- Cd2ZnS2Se (I-4m2): DFT-r2SCAN volume 24.2 Å³ per atom
- LuBiAl2O6 (R3), ε_biax = +2.4% in the (0001) plane: SevenNet-0 (machine-learned potential) volume 11.1 Å³ per atom
- Zn4Ga2O7 (P63/mmc): SevenNet-l3i5 (machine-learned potential) volume 11.7 Å³ per atom
- Co4GeTi (P-6m2): MACE-MPA-0 (machine-learned potential) volume 11.9 Å³ per atom
- Heusler Co2MnGa (Fm-3m): DFT-PBE volume 11.8 Å³ per atom
- α-GaN, ε_biax = +3% in the (11-20) plane: Stillinger-Weber (force field) volume 11.9 Å³ per atom [experiment: unstrained GaN (P63mc): volume 11.52 Å³/atom (diffraction)]
- Au2MgSiS4 (I-42m), at 4 GPa: DFT-r2SCAN volume 20.3 Å³ per atom
- NiCuAl (Cm), under uniaxial strain of -2.4% in the [001] direction: EAM (force field) (remark: doubtful: it relaxed to a cell whose proportions differ from the given one's by over 8%) volume 13.1 Å³ per atom
- TiV2NbO8 (Pm): DFT-PBE volume 17.3 Å³ per atom
- Al2PSb (P3m1), -3% uniaxial strain along [11-20]: DFT-PBEsol volume 24.2 Å³ per atom
- rutile MgF2: r²SCAN+D3(BJ) volume 10.7 Å³ per atom [experiment: volume 10.87 Å³/atom (diffraction)]
- Zn3Mn (Pm-3m): DFT (LDA) (remark: not the ground state) volume 12.2 Å³ per atom [experiment: volume 14.38 Å³/atom (diffraction)]